DFT results

| compound | symmetry | system | functional | result | lab value |
|---|---|---|---|---|---|
| defect chalcopyrite Ga₂ZnTe₄ | - | - | PBEsol, with HSE06's band energies | relative contribution of acoustic modes to the resistivity of holes, to the nearest 5% 5 %; hole momentum relaxation time 44 fs; hole mobility μ_h along the tetragonal, trigonal or hexagonal c axis 120 cm²/Vs; mobility of holes along the most favourable axis, computed using full matrix elements 150 cm²/Vs; magnitude of the thermoelectric power α for hole doping of 10¹⁸ cm⁻³ within that model 420 uV/K; hole density-of-states effective mass (HSE06 bands) 0.55 mₑ | - |
| AlPt₃Fe₂ | Cmmm | - | PBEsol | mean spin polarisation of the phonon-limited current 86 %; largest phonon-limited transport spin polarisation along any direction 90 %; absolute value of the average spin polarisation of the phonon-limited current 86 %; ρ_el-ph (T = 300 K, lowest-resistivity direction) 8.67 μΩ cm | - |
| ordered Hg₀.₁₂₅Cd₀.₈₇₅Te | F4̄3m | - | derived from AMSET without the carriers' screening of phonons (r2SCAN's bands fitted to HSE06's, with spin-orbit coupling), and from the phonons' Boltzmann equation (r2SCAN+rVV10) | peak n-type ZT at 600 K with the lattice thermal conductivity scaled from 300 K 0.292 | - |
| Y₅S₆ | C2/m | - | r2SCAN+rVV10 | optical transmission window width above the lowest-energy plasmon 1.14 eV; spectral width of the hyperbolic region 0.00 eV; C* (CIE L*C*h) 56; CIE L* 51; color coordinate a* 44; CIELAB yellow-blue coordinate b* 35 | - |
| Pb₃Pa | Pm3̄m | - | OFR2 | volume 26.7 Å^3/atom | - |
| bcc Mo(111) surface | - | - | r²SCAN | γ_surf 3.21 J/m^2 | Mo (Im-3m): mean surface energy 3 J/m² |
| CsBaBi2 | C2/m | gap: HSE06, wavelength: 365, period: 100, width: 30, height: 150 | Meep, on r2SCAN | WGP extinction ratio at 365 nm 25.0 dB; transmission of the wire grid at 365 nm 66 % | - |
| SrV2(PO4)2F2 | P1 | - | r2SCAN+U | crystal density 3.77 g cm⁻³; energy relative to competing phases 33 meV/atom | - |
| Sn₃Sr₉N₂(011̄1) surface | P3̄m1 | - | r²SCAN | workfunction 2.62 eV | - |
| tavorite LiMnPO₅H | - | - | r²SCAN | bulk modulus 97 GPa | - |
| AgGa3As2Se2 | P-4m2 | - | r2SCAN+rVV10 | G 27 GPa; modulus of elasticity in tension 72 GPa | - |
| W₂Sc(110) surface | Fd3̄m | - | r²SCAN | γ_surf 2.61 J/m^2 | - |
| Rh₂BeO₄ | Pnma | - | r2SCAN+U | volume 9.7 Å^3/atom | - |
| RuMgLaBaO₆ | I4̄ | - | HSE06 | calculated E_g^dir 2.60 eV | - |
| Y2SiTe | I41/amd | - | HSE06 | volume 27.3 Å^3/atom | - |
| TaPbF₇ | P2₁/m | - | PBE0 | calculated E_g^dir 7.91 eV; crystal density 6.89 g cm⁻³; energy relative to competing phases -65 meV/atom | - |
| δ-Al₃Pd₂ | - | - | phonons alone in r2SCAN, at 300 K | electronic mean free path ℓ at room temperature from r²SCAN, with any spin–orbit coupling correction included 25.5 nm; phonon contribution to the electrical resistivity at room temperature at the r2SCAN level, with any spin-orbit coupling (SOC) correction included 6.26 μΩ cm | - |
| B1 KCl | - | - | the Bethe-Salpeter equation for an X-ray absorption spectrum (on r2SCAN's bands) | BSE absorption cross-section at the first Cl K-edge peak 0.33 Mb | - |
| In₃Sc₇ | Cmmm | wavelength: 633, thickness: 10 | r2SCAN+rVV10 | red-green coordinate a* minus yellow-blue coordinate b* -6.1 | - |
| low-temperature Li₃AsO₄ | - | temperature: 300 | Boltzmann equation in the hybrid HSE06 | average κ_L at room temperature (HSE06, BTE) 13.81 W/(m K); lattice thermal conductivity along the least conductive direction at room temperature (BTE, HSE06) 10.90 W/(m K); max/min LTC anisotropy at room temperature (DFT-HSE06 + BTE) 1.55; HSE06 mean relative line width of the phonon modes at room temperature from the Peierls-Boltzmann equation 1.31 %; off-diagonal share of the lattice thermal conductivity at room temperature in an HSE06 BTE calculation 3.06 % | - |
| InSb₃S₆(0001) surface | R3m | - | r2SCAN+rVV10 | γ_surf 0.15 J/m^2 | - |
| Al₂MgSiN₄ | Pmn2₁ | - | HSE06 | calculated E_g^dir 5.82 eV | - |
| FeY₂C₂ | C2/m | - | r²SCAN | volume 16.0 Å^3/atom | - |
| Pd₂Y₃(101̄1) surface | R3̄ | - | LDA | workfunction 3.46 eV | - |
| InCsS₂ | C2/c | - | r²SCAN | net magnetic moment μ 0.00 μB per atom | - |
| Ti2CF | R-3m | - | r²SCAN | G 57.3 GPa; modulus of elasticity in tension 150 GPa | - |
| Sn₃Zr₁₀Sb₃ | P6̄2m | - | r²SCAN | crystal density 7.49 g cm⁻³; energy relative to competing phases 10 meV/atom; E_coh 5.36 eV/atom; density of states at the Fermi energy 0.61 per eV per atom | - |
| InLiGe₂O₆ | Pbca | - | r2SCAN+rVV10 | ΔE_f -1.96 eV/atom | - |
| tetragonal LaVO4 | I41/amd | (100) surface | r²SCAN | γ_surf 0.52 J/m^2 | - |
| GaCo₃Mn₂ | Cmmm | - | r²SCAN | G 100 GPa; modulus of elasticity in tension 249 GPa | - |
| AlGaCu₂SeS₃ | P1 | - | r²SCAN | volume 19.2 Å^3/atom | - |
| Nb₄SrK₃O₁₂ | Im3̄m | - | r²SCAN | ΔE_f -2.89 eV/atom | - |